DFT results

Calculations on PbCs$_{2}$F$_{6}$ (space group P$\bar{3}$m1, no. 164) (at p = 4.5 GPa) with r²SCAN+rVV10 yield a V/N of 17 Å3/atom.
With HSE06, we obtain for Hf2NbC3 (space group P-3m1) (+1.6% uniaxial strain along [0001]) a V/N of 12 Å3/atom.
With PBEsol, we obtain for RuSrBa$_{2}$S$_{6}$ (space group I4/m, no. 87) a V/N of 24 Å3/atom.
Calculations on B19 AuTi (space group Pmma, no. 51) (biaxially strained by +1% in the (001) plane) with rVV10 yield a V/N of 18 Å3/atom. In the lab, unstrained AuTi (Pm-3m) shows a volume of 17.23 Å³/atom (diffraction).
With LAK, we obtain for SnSi$_{7}$ (space group P$\bar{4}$3m, no. 215) a V/N of 22 Å3/atom.
With LDA, we obtain for Ir2Si3 (space group P-3m1) a V/N of 14 Å3/atom.
Calculations on Mo$_{4}$W$_{5}$ (space group I4/mmm, no. 139) with r2SCAN yield a V/N of 16 Å3/atom.
With PBEsol, we obtain for ZnHg$_{2}$CdTe$_{4}$ (space group R3m, no. 160) a V/N of 33 Å3/atom.
Calculations on AgPbBr3 (space group Pm) (+2.4% biaxial strain in the (001) plane) with r2SCAN yield a V/N of 38 Å3/atom.
With r2SCAN, we obtain for Ti$_{2}$WVSi$_{4}$ (space group Pmm2, no. 25) a V/N of 14 Å3/atom.
Calculations on Zn$_{3}$BaSi (space group I4mm, no. 107) with r2SCAN (remark: doubtful: two programs disagree under PBEsol) yield a V/N of 21 Å3/atom.
Calculations on Zn$_{3}$S$_{2}$Te (space group I$\bar{4}$m2, no. 119) with Stillinger-Weber (force field) yield a V/N of 23 Å3/atom.
With Tersoff (force field), we obtain for BeO (space group P42/mnm) (-2% biaxial strain in the (110) plane) a V/N of 8 Å3/atom. Experiment gives unstrained BeO (P42/mnm) a volume of 6.97 Å³/atom (diffraction).
Calculations on InGeTe$_{3}$ (space group R$\bar{3}$, no. 148) with PET-OMAD-S+D3(BJ) (machine-learned potential) yield a V/N of 28 Å3/atom.
Calculations on Ga$_{2}$InSc$_{3}$N$_{6}$ (space group Pmmm, no. 47) with PBEsol yield a V/N of 11 Å3/atom.
With PET-MAD-S 1.6 (machine-learned potential), we obtain for Pt3CuAl2 (space group P3m1) (+2.4% biaxial strain in the (0001) plane) a V/N of 15 Å3/atom.
With MACE-MPA-0 (machine-learned potential), we obtain for TaSr$_{2}$NO$_{3}$ (space group Cmcm, no. 63) a V/N of 15 Å3/atom.
Calculations on AuCsH$_{3}$ (space group I4/mmm, no. 139) with r²SCAN+D3(BJ) yield a V/N of 18 Å3/atom.
Calculations on Al$_{2}$CaAs$_{2}$ (space group R$\bar{3}$m, no. 166) with r2SCAN yield a V/N of 23 Å3/atom.
With PET-MAD-S 1.6 (machine-learned potential), we obtain for ZnLaAs (space group P6$_{3}$/mmc, no. 194) a V/N of 23 Å3/atom.
Calculations on Cu$_{2}$YSi (space group P6$_{3}$/mmc, no. 194) with r2SCAN yield a V/N of 17 Å3/atom.
Calculations on NS$_{2}$O (space group P$\bar{1}$, no. 2) (at p = 8 GPa) with HSE06+D3(BJ) yield a V/N of 14 Å3/atom.
Calculations on Al$_{3}$Co$_{2}$Ti (space group P4/mmm, no. 123) with OFR2 yield a V/N of 13 Å3/atom.
Calculations on NaK$_{3}$C$_{4}$N$_{4}$ (space group Fmm2, no. 42) with vdW-DF3-opt1 yield a V/N of 20 Å3/atom.
With PBEsol, we obtain for Na2TaBiO6 (space group R3) a V/N of 12 Å3/atom.
With r²SCAN+rVV10, we obtain for trigonal GST147 a V/N of 32 Å3/atom.
Calculations on SnNi$_{6}$Hf (space group P$\bar{6}$m2, no. 187) with SCAN+rVV10 yield a V/N of 12 Å3/atom.
With MACE-MPA-0 (machine-learned potential), we obtain for In$_{2}$AgAuCu (space group P3m1, no. 156) a V/N of 20 Å3/atom.
Calculations on SnCaF$_{6}$ (space group Fm$\bar{3}$m, no. 225) with r2SCAN yield a V/N of 19 Å3/atom.
Calculations on rhombohedral Bi2Te3 (space group R-3m) (-1.5% uniaxial strain along [11-20]) with rVV10 yield a V/N of 36 Å3/atom. As measured, unstrained Bi2Te3 (R-3m) has a volume of 33.87 Å³/atom (diffraction).
Calculations on Na3Ag2AuF6 (space group C2/m) (+0.8% biaxial strain in the (001) plane) with rev-vdW-DF2 yield a V/N of 16 Å3/atom.
Calculations on SnNi$_{4}$Zr (space group F$\bar{4}$3m, no. 216) with MACE-MPA-0 (machine-learned potential) yield a V/N of 14 Å3/atom.